Simulation summary

## ScTaO3S in P-1
r2SCAN+rVV10 results
calculated electronic band gap: 2.52 eV

## InCrO$_{3}$ in R3c
r2SCAN+U results
calculated electronic band gap: 2.27 eV

## tetragonal Ag₂F₆Ru in P4₂/mnm
hybrid DFT (HSE06) results
calculated electronic band gap: 2.22 eV

## Ga2Te3 in Cc
r2SCAN+rVV10 results
calculated electronic band gap: 0.94 eV
measured: Ga2Te3 (sphalerite type, F-43m): band gap = 1.1 eV

## Ba3Sc4O9 in R-3
hybrid DFT (HSE06) results
calculated electronic band gap: 5.19 eV

## Rb4Ti2NH2OF15 in P1
hybrid DFT (HSE06) results
calculated electronic band gap: 5.48 eV

## BaCo$_{2}$AsP in I4mm
DFT (r2SCAN) results
calculated electronic band gap: 0.00 eV

## Bi$_{2}$PdHfO$_{6}$ in Pc
r2SCAN+rVV10 results
calculated electronic band gap: 1.10 eV

## betaII-dilithium manganese silicate
hybrid DFT (HSE06) results
calculated electronic band gap: 4.90 eV

## SrScZrN3 in I4mm
DFT (r2SCAN) results
calculated electronic band gap: 2.14 eV

## LiMg$_{2}$MnN$_{4}$ in Pmn2$_{1}$
r2SCANh results
calculated electronic band gap: 1.74 eV

## Si$_{3}$B$_{10}$C in Cm
hybrid DFT (HSE06) results
calculated electronic band gap: 2.35 eV

## bismuth sulphide in R$\bar{3}$m, NSP calculation
r2SCAN+rVV10 results
calculated electronic band gap: 0.98 eV
measured: Bi2S3 (Pnma): band gap = 1.3 eV (298 K)

## GeV$_{2}$O$_{7}$ in C2/c
r2SCAN+rVV10 results
calculated electronic band gap: 1.82 eV

## CoPd$_{2}$Au$_{2}$ in I4/mmm
DFT (r2SCAN) results
calculated electronic band gap: 0.00 eV

## AlV$_{2}$B$_{2}$O$_{8}$ in P2$_{1}$/c
hybrid DFT (HSE06) results
calculated electronic band gap: 2.19 eV

## Cu$_{2}$Ti$_{2}$O$_{5}$ in C2
DFT (r2SCAN) results
calculated electronic band gap: 1.40 eV

## SrHgNb$_{2}$O$_{7}$ in Imma
hybrid DFT (HSE06) results
calculated electronic band gap: 3.83 eV

## Zr3O3N2 in Cmcm
hybrid DFT (HSE06) results
calculated electronic band gap: 4.08 eV

## BaCaGa4O8 in Imm2
DFT (r2SCAN) results
calculated electronic band gap: 3.79 eV

## Al$_{2}$Hf$_{3}$N$_{5}$ in P3m1
DFT (r2SCAN) results
calculated electronic band gap: 0.00 eV

## Sb2Te3 in Pnma, no spin
r2SCAN+rVV10 results
calculated electronic band gap: 0.59 eV
measured: Sb2Te3 (rhombohedral tetradymite-type, R-3m): band gap = 0.24 eV (300 K, tunnelling spectroscopy)

## BeAl$_{2}$SiP$_{4}$ in I$\bar{4}$
hybrid DFT (HSE06) results
calculated electronic band gap: 1.98 eV

## SrSnNbN$_{3}$ in P2$_{1}$/m
DFT (r2SCAN) results
calculated electronic band gap: 0.80 eV

## U3N5 in C2/c
DFT (r2SCAN) results
calculated electronic band gap: 0.00 eV

## ScAlTe$_{3}$ in Cmc2$_{1}$, NSP calculation
r2SCAN+rVV10 results
calculated electronic band gap: 0.95 eV

## SnSF2 in P4/nmm
r2SCAN+rVV10 results
calculated electronic band gap: 2.81 eV

## LiV$_{2}$Cr$_{2}$Co$_{2}$B$_{12}$ in Immm, NSP calculation
DFT (r2SCAN) results
calculated electronic band gap: 0.00 eV

## monoclinic As2Se3 in P21/c
hybrid DFT (HSE06) results
calculated electronic band gap: 2.07 eV
measured: optical gap = 2.0 eV (monoclinic, single crystal, 10 K, direct-transition fit to absorption edge)

## Ge$_{5}$Se$_{4}$S in Cc
r2SCAN+rVV10 results
calculated electronic band gap: 0.13 eV

## CrSn$_{2}$O$_{6}$ in Pca2$_{1}$
r2SCAN+U+rVV10 results
calculated electronic band gap: 0.00 eV

## Be$_{15}$SiB$_{2}$C$_{6}$ in Imm2
DFT (r2SCAN) results
calculated electronic band gap: 0.50 eV